Simulation summary

We ran HSE06 on NiAs-type NbS (space group P63/mmc) (-3% biaxial strain in the (10-10) plane) and found that its volume per atom is 14.8 Å^3/atom. In experiments on unstrained NbS (P63/mmc), the volume is 15.42 Å³/atom (diffraction).

When WC-type ZrTe is calculated with HSE06, the volume per atom is 23.7 Å^3/atom. Experimentally, it has a volume of 23.63 Å³/atom (diffraction).

When PtPd5 (space group P-6m2) is calculated with r2SCAN, the volume per atom is 15.0 Å^3/atom.

We ran PBEsol on LiMg2NS (space group P4/mmm) and found that its volume per atom is 13.3 Å^3/atom.

We ran r²SCAN+SOC on Ge3Si3C2 (space group R3m) and found that its volume per atom is 16.0 Å^3/atom.

We ran r2SCAN on V4Si3Ge (space group R3) and found that its volume per atom is 13.4 Å^3/atom.

We ran r2SCAN on Au2SnSb2 (space group C2/m) and found that its volume per atom is 24.1 Å^3/atom.

When BaSrMg4Ag6 (space group P6/mmm) is calculated with mBEEF, the volume per atom is 23.4 Å^3/atom.